Computed values

Boltzmann equation in r2SCAN predicts that BeTe (F-43m) has a relative coherence contribution to the lattice thermal conductivity at 300 K (BTE, r2SCAN) of 0.22 %, a lattice thermal conductivity anisotropy ratio κ$_{max}$/κ$_{min}$ at 300 K (BTE, r2SCAN) of 1.00, a smallest principal value of the lattice thermal conductivity tensor at 300 K from the Boltzmann transport equation with r²SCAN of 77.26 W m⁻¹ K⁻¹, an average relative linewidth ⟨Γ/ω⟩ at 300 K from the r2SCAN phonon Boltzmann equation of 0.23 %, a direction-averaged lattice contribution to the thermal conductivity at 300 K from Boltzmann transport theory at the r2SCAN level of 77.26 W m⁻¹ K⁻¹ and an isotropically averaged lattice contribution to the thermal conductivity for a crystallite size of 20 nm at 300 K (DFT, r2SCAN) of 8.66 W m⁻¹ K⁻¹. Boltzmann equation in r2SCAN gives BaSe2S (P-421m) a relative coherence contribution to the lattice thermal conductivity at 300 K (BTE, r2SCAN) of 9.49 %, a lattice thermal conductivity anisotropy κ$_{max}$/κ$_{min}$ at 300 K (r2SCAN) of 1.14, a lattice thermal conductivity along the least conductive direction at 300 K (r2SCAN) of 0.98 W m⁻¹ K⁻¹, a mean phonon Γ/ω (r2SCAN, 300 K) of 3.6 % and a direction-averaged lattice contribution to the thermal conductivity at 300 K from Boltzmann transport theory at the r2SCAN level of 1.08 W m⁻¹ K⁻¹. Boltzmann equation in r2SCAN+rVV10 predicts that rubidium bismuth selenide (RbBi$_4$Se$_7$) (C2/m) has a relative coherence contribution to the lattice thermal conductivity at 300 K (BTE, r2SCAN) of 29.88 %, a lattice thermal conductivity anisotropy ratio κ$_{max}$/κ$_{min}$ at 300 K (BTE, r2SCAN) of 2.91, a smallest principal value of the lattice thermal conductivity tensor at 300 K from the Boltzmann transport equation with r²SCAN of 0.40 W m⁻¹ K⁻¹, an average relative linewidth ⟨Γ/ω⟩ at 300 K from the r2SCAN phonon Boltzmann equation of 5.10 % and a direction-averaged lattice contribution to the thermal conductivity at 300 K from Boltzmann transport theory at the r2SCAN level of 0.69 W m⁻¹ K⁻¹. Boltzmann equation in r2SCAN predicts that chalcopyrite CuGaS2 (I-42d) has a relative coherence contribution to the lattice thermal conductivity at 300 K (BTE, r2SCAN) of 1.52 %, a lattice thermal conductivity anisotropy ratio κ$_{max}$/κ$_{min}$ at 300 K (BTE, r2SCAN) of 1.13, a smallest principal value of the lattice thermal conductivity tensor at 300 K from the Boltzmann transport equation with r²SCAN of 10.66 W m⁻¹ K⁻¹, an average relative linewidth ⟨Γ/ω⟩ at 300 K from the r2SCAN phonon Boltzmann equation of 2.78 % and a direction-averaged lattice contribution to the thermal conductivity at 300 K from Boltzmann transport theory at the r2SCAN level of 11.11 W m⁻¹ K⁻¹. In experiments on it, the thermal conductivity is 9.3 W/(m K) (295 K). Boltzmann equation in r2SCAN predicts that TiSn2O4 (P42/mbc) has a relative coherence contribution to the lattice thermal conductivity at 300 K (BTE, r2SCAN) of 17.00 %, a lattice thermal conductivity anisotropy ratio κ$_{max}$/κ$_{min}$ at 300 K (BTE, r2SCAN) of 2.68, a smallest principal value of the lattice thermal conductivity tensor at 300 K from the Boltzmann transport equation with r²SCAN of 2.14 W m⁻¹ K⁻¹, an average relative linewidth ⟨Γ/ω⟩ at 300 K from the r2SCAN phonon Boltzmann equation of 5.70 % and a mean phonon thermal conductivity at 300 K calculated with the r2SCAN functional of 3.3 W m⁻¹ K⁻¹. Boltzmann equation in r2SCAN+rVV10 gives Mg2Cd2TeSe3 (C2) a relative coherence contribution to the lattice thermal conductivity at 300 K (BTE, r2SCAN) of 1.68 %, a lattice thermal conductivity anisotropy ratio κ$_{max}$/κ$_{min}$ at 300 K (BTE, r2SCAN) of 1.10, a smallest principal value of the lattice thermal conductivity tensor at 300 K from the Boltzmann transport equation with r²SCAN of 4.20 W m⁻¹ K⁻¹, an average relative linewidth ⟨Γ/ω⟩ at 300 K from the r2SCAN phonon Boltzmann equation of 1.36 % and a mean phonon thermal conductivity κ$_{ph}$ at 300 K calculated using r2SCAN with van der Waals corrections of 4.39 W m⁻¹ K⁻¹. Boltzmann equation in r2SCAN predicts that barium bismuth oxide (Ba$_2$Bi$_2$O$_5$) (P2$_1$/c) has a relative coherence contribution to the lattice thermal conductivity at 300 K (BTE, r2SCAN) of 31.84 %, a lattice thermal conductivity anisotropy ratio κ$_{max}$/κ$_{min}$ at 300 K (BTE, r2SCAN) of 1.58, a smallest principal value of the lattice thermal conductivity tensor at 300 K from the Boltzmann transport equation with r²SCAN of 1.02 W m⁻¹ K⁻¹, an average relative linewidth ⟨Γ/ω⟩ at 300 K from the r2SCAN phonon Boltzmann equation of 6.42 % and a direction-averaged lattice contribution to the thermal conductivity at 300 K from Boltzmann transport theory at the r2SCAN level of 1.30 W m⁻¹ K⁻¹. Boltzmann equation in r2SCAN predicts that Cd$_2$SeS (P3m1) has a relative coherence contribution to the lattice thermal conductivity at 300 K (BTE, r2SCAN) of 0.70 %, a lattice thermal conductivity anisotropy ratio κ$_{max}$/κ$_{min}$ at 300 K (BTE, r2SCAN) of 1.01, a smallest principal value of the lattice thermal conductivity tensor at 300 K from the Boltzmann transport equation with r²SCAN of 8.12 W m⁻¹ K⁻¹, an average relative linewidth ⟨Γ/ω⟩ at 300 K from the r2SCAN phonon Boltzmann equation of 2.00 % and a mean phonon thermal conductivity at 300 K calculated with the r2SCAN functional of 8.19 W m⁻¹ K⁻¹. Boltzmann equation in r2SCAN predicts that strontium gallium oxide (Sr$_3$Ga$_4$O$_9$) (P$\bar{1}$) has a relative coherence contribution to the lattice thermal conductivity at 300 K (BTE, r2SCAN) of 21.33 %, a lattice thermal conductivity anisotropy ratio κ$_{max}$/κ$_{min}$ at 300 K (BTE, r2SCAN) of 1.40, a lattice thermal conductivity along the least conductive direction at 300 K (r2SCAN) of 1.75 W m⁻¹ K⁻¹, an average relative linewidth ⟨Γ/ω⟩ at 300 K from the r2SCAN phonon Boltzmann equation of 2.65 % and a direction-averaged lattice contribution to the thermal conductivity at 300 K from Boltzmann transport theory at the r2SCAN level of 2.12 W m⁻¹ K⁻¹. Boltzmann equation in r2SCAN gives wurtzite-stannite Cu$_2$CdGeS$_4$ a relative coherence contribution to the lattice thermal conductivity at 300 K (BTE, r2SCAN) of 2.77 %, a lattice thermal conductivity anisotropy ratio κ$_{max}$/κ$_{min}$ at 300 K (BTE, r2SCAN) of 1.29, a lattice thermal conductivity along the least conductive direction at 300 K (r2SCAN) of 3.78 W m⁻¹ K⁻¹, an average relative linewidth ⟨Γ/ω⟩ at 300 K from the r2SCAN phonon Boltzmann equation of 2.71 % and a direction-averaged lattice contribution to the thermal conductivity at 300 K from Boltzmann transport theory at the r2SCAN level of 4.46 W m⁻¹ K⁻¹. Boltzmann equation in r2SCAN+rVV10 gives SrGa2Te4 (Cccm) a relative coherence contribution to the lattice thermal conductivity at 300 K (BTE, r2SCAN) of 4.49 %, a lattice thermal conductivity anisotropy ratio κ$_{max}$/κ$_{min}$ at 300 K (BTE, r2SCAN) of 1.90, a smallest principal value of the lattice thermal conductivity tensor at 300 K from the Boltzmann transport equation with r²SCAN of 1.43 W m⁻¹ K⁻¹, an average relative linewidth ⟨Γ/ω⟩ at 300 K from the r2SCAN phonon Boltzmann equation of 1.40 %, a direction-averaged lattice contribution to the thermal conductivity at 300 K from Boltzmann transport theory at the r2SCAN level of 1.86 W m⁻¹ K⁻¹ and a r²SCAN+rVV10 κ$_l$,avg at T = 300 K and grain size d = 20 nm of 0.870 W m⁻¹ K⁻¹. Boltzmann equation in r2SCAN gives HgCdSeS (R3m) a relative coherence contribution to the lattice thermal conductivity at 300 K (BTE, r2SCAN) of 6.07 %, a lattice thermal conductivity anisotropy ratio κ$_{max}$/κ$_{min}$ at 300 K (BTE, r2SCAN) of 1.80, a smallest principal value of the lattice thermal conductivity tensor at 300 K from the Boltzmann transport equation with r²SCAN of 0.74 W m⁻¹ K⁻¹, an average relative linewidth ⟨Γ/ω⟩ at 300 K from the r2SCAN phonon Boltzmann equation of 5.77 % and a direction-averaged lattice contribution to the thermal conductivity at 300 K from Boltzmann transport theory at the r2SCAN level of 1.13 W m⁻¹ K⁻¹. Boltzmann equation in r2SCAN gives TiGe2O6 (C2/c) a relative coherence contribution to the lattice thermal conductivity at 300 K (BTE, r2SCAN) of 13.75 %, a lattice thermal conductivity anisotropy ratio κ$_{max}$/κ$_{min}$ at 300 K (BTE, r2SCAN) of 1.96, a smallest principal value of the lattice thermal conductivity tensor at 300 K from the Boltzmann transport equation with r²SCAN of 2.48 W m⁻¹ K⁻¹, an average relative linewidth ⟨Γ/ω⟩ at 300 K from the r2SCAN phonon Boltzmann equation of 2.74 % and a direction-averaged lattice contribution to the thermal conductivity at 300 K from Boltzmann transport theory at the r2SCAN level of 3.36 W m⁻¹ K⁻¹. Boltzmann equation in r2SCAN predicts that α-Ga$_4$GeO$_8$ has a relative coherence contribution to the lattice thermal conductivity at 300 K (BTE, r2SCAN) of 2.35 %, a lattice thermal conductivity anisotropy ratio κ$_{max}$/κ$_{min}$ at 300 K (BTE, r2SCAN) of 2.42, a smallest principal value of the lattice thermal conductivity tensor at 300 K from the Boltzmann transport equation with r²SCAN of 9.33 W m⁻¹ K⁻¹, an average relative linewidth ⟨Γ/ω⟩ at 300 K from the r2SCAN phonon Boltzmann equation of 1.39 % and a mean phonon thermal conductivity at 300 K calculated with the r2SCAN functional of 15.05 W m⁻¹ K⁻¹. Boltzmann equation in r2SCAN predicts that ZrOSe (P2$_1$3) has a relative coherence contribution to the lattice thermal conductivity at 300 K (BTE, r2SCAN) of 2.00 %, a lattice thermal conductivity anisotropy ratio κ$_{max}$/κ$_{min}$ at 300 K (BTE, r2SCAN) of 1.00, a lattice thermal conductivity along the least conductive direction at 300 K (r2SCAN) of 8.10 W m⁻¹ K⁻¹, an average relative linewidth ⟨Γ/ω⟩ at 300 K from the r2SCAN phonon Boltzmann equation of 0.60 % and a direction-averaged lattice contribution to the thermal conductivity at 300 K from Boltzmann transport theory at the r2SCAN level of 8.09 W m⁻¹ K⁻¹. Boltzmann equation in r2SCAN gives chalcopyrite AgInS$_2$ (I$\bar{4}$2d) a relative coherence contribution to the lattice thermal conductivity at 300 K (BTE, r2SCAN) of 10.74 %, a lattice thermal conductivity anisotropy ratio κ$_{max}$/κ$_{min}$ at 300 K (BTE, r2SCAN) of 1.04, a smallest principal value of the lattice thermal conductivity tensor at 300 K from the Boltzmann transport equation with r²SCAN of 0.94 W m⁻¹ K⁻¹, an average relative linewidth ⟨Γ/ω⟩ at 300 K from the r2SCAN phonon Boltzmann equation of 3.06 %, a direction-averaged lattice contribution to the thermal conductivity at 300 K from Boltzmann transport theory at the r2SCAN level of 0.96 W m⁻¹ K⁻¹ and an isotropically averaged lattice contribution to the thermal conductivity for a crystallite size of 20 nm at 300 K (DFT, r2SCAN) of 0.536 W m⁻¹ K⁻¹. Boltzmann equation in r2SCAN+rVV10 gives strontium tin arsenide (Sr$_{14}$Sn$_3$As$_{12}$) (R3) a relative coherence contribution to the lattice thermal conductivity at 300 K (BTE, r2SCAN) of 23.46 %, a lattice thermal conductivity anisotropy ratio κ$_{max}$/κ$_{min}$ at 300 K (BTE, r2SCAN) of 1.06, a smallest principal value of the lattice thermal conductivity tensor at 300 K from the Boltzmann transport equation with r²SCAN of 0.96 W m⁻¹ K⁻¹, an average relative linewidth ⟨Γ/ω⟩ at 300 K from the r2SCAN phonon Boltzmann equation of 1.95 % and a mean phonon thermal conductivity κ$_{ph}$ at 300 K calculated using r2SCAN with van der Waals corrections of 1 W m⁻¹ K⁻¹. Boltzmann equation in r2SCAN gives magnesium mercury telluride (Mg$_3$HgTe$_4$) (P$\bar{4}$3m) a relative coherence contribution to the lattice thermal conductivity at 300 K (BTE, r2SCAN) of 3.33 %, a lattice thermal conductivity anisotropy ratio κ$_{max}$/κ$_{min}$ at 300 K (BTE, r2SCAN) of 1.00, a smallest principal value of the lattice thermal conductivity tensor at 300 K from the Boltzmann transport equation with r²SCAN of 2.54 W m⁻¹ K⁻¹, an average relative linewidth ⟨Γ/ω⟩ at 300 K from the r2SCAN phonon Boltzmann equation of 1.79 % and a mean phonon thermal conductivity at 300 K calculated with the r2SCAN functional of 2.5 W m⁻¹ K⁻¹. Boltzmann equation in r2SCAN+rVV10 gives indium selenide (In$_4$Se$_3$) (Pnnm) a relative coherence contribution to the lattice thermal conductivity at 300 K (BTE, r2SCAN) of 16.13 %, a κ$_{lat}$ anisotropy (most conductive over least conductive direction) at T = 300 K in r2SCAN with a dispersion correction of 2.13, a lattice thermal conductivity along the least conductive direction at 300 K (dispersion-corrected r2SCAN) of 0.56 W m⁻¹ K⁻¹, a mean fractional phonon linewidth ⟨Γ/ω⟩ at T = 300 K from vdW-corrected r²SCAN of 3.6 % and a direction-averaged lattice contribution to the thermal conductivity at 300 K from Boltzmann transport theory at the r2SCAN level of 0.81 W m⁻¹ K⁻¹. Experiment gives it a thermal conductivity of 1 W/(m K) (polycrystal, 298 K, spark plasma sintered, micron-sized grains). Boltzmann equation in r2SCAN predicts that rocksalt SrPo has a relative coherence contribution to the lattice thermal conductivity at 300 K (BTE, r2SCAN) of 0.58 %, a lattice thermal conductivity anisotropy ratio κ$_{max}$/κ$_{min}$ at 300 K (BTE, r2SCAN) of 1.00, a smallest principal value of the lattice thermal conductivity tensor at 300 K from the Boltzmann transport equation with r²SCAN of 6.28 W m⁻¹ K⁻¹, a mean phonon Γ/ω (r2SCAN, 300 K) of 1.2 % and a direction-averaged lattice contribution to the thermal conductivity at 300 K from Boltzmann transport theory at the r2SCAN level of 6.28 W m⁻¹ K⁻¹. Boltzmann equation in r2SCAN+rVV10 gives C (Immm) a relative coherence contribution to the lattice thermal conductivity at 300 K (BTE, r2SCAN) of 0.21 %, an average relative linewidth ⟨Γ/ω⟩ at 300 K from the r2SCAN phonon Boltzmann equation of 0.13 %, a direction-averaged lattice contribution to the thermal conductivity at 300 K from Boltzmann transport theory at the r2SCAN level of 82.71 W m⁻¹ K⁻¹ and a r²SCAN+rVV10 κ$_l$,avg at T = 300 K and grain size d = 20 nm of 6.37 W m⁻¹ K⁻¹. In experiments on C (diamond, Fd-3m), the thermal conductivity is 2000 W/(m K) (293 K). Boltzmann equation in r2SCAN predicts that chalcopyrite CuGaTe$_2$ (I$\bar{4}$2d) has a relative coherence contribution to the lattice thermal conductivity at 300 K (BTE, r2SCAN) of 1.30 %, a lattice thermal conductivity anisotropy ratio κ$_{max}$/κ$_{min}$ at 300 K (BTE, r2SCAN) of 1.00, a smallest principal value of the lattice thermal conductivity tensor at 300 K from the Boltzmann transport equation with r²SCAN of 11.82 W m⁻¹ K⁻¹, an average relative linewidth ⟨Γ/ω⟩ at 300 K from the r2SCAN phonon Boltzmann equation of 1.01 % and a mean phonon thermal conductivity at 300 K calculated with the r2SCAN functional of 11.85 W m⁻¹ K⁻¹. Measurements on it find a thermal conductivity of 0.064 W/(cm K) (chalcopyrite). Boltzmann equation in r2SCAN+rVV10 predicts that RbMg4P3 (R-3m) has a relative coherence contribution to the lattice thermal conductivity at 300 K (BTE, r2SCAN) of 4.27 %, a lattice thermal conductivity anisotropy ratio κ$_{max}$/κ$_{min}$ at 300 K (BTE, r2SCAN) of 2.70, a smallest principal value of the lattice thermal conductivity tensor at 300 K from the Boltzmann transport equation with r²SCAN of 1.76 W m⁻¹ K⁻¹, an average relative linewidth ⟨Γ/ω⟩ at 300 K from the r2SCAN phonon Boltzmann equation of 1.92 % and a direction-averaged lattice contribution to the thermal conductivity at 300 K from Boltzmann transport theory at the r2SCAN level of 3.75 W m⁻¹ K⁻¹. Boltzmann equation in r2SCAN gives Cu2MgSiS4 (Pmn21) a relative coherence contribution to the lattice thermal conductivity at 300 K (BTE, r2SCAN) of 3.72 %, a lattice thermal conductivity anisotropy ratio κ$_{max}$/κ$_{min}$ at 300 K (BTE, r2SCAN) of 1.28, a smallest principal value of the lattice thermal conductivity tensor at 300 K from the Boltzmann transport equation with r²SCAN of 4.15 W m⁻¹ K⁻¹, an average relative linewidth ⟨Γ/ω⟩ at 300 K from the r2SCAN phonon Boltzmann equation of 2.71 % and a direction-averaged lattice contribution to the thermal conductivity at 300 K from Boltzmann transport theory at the r2SCAN level of 4.80 W m⁻¹ K⁻¹.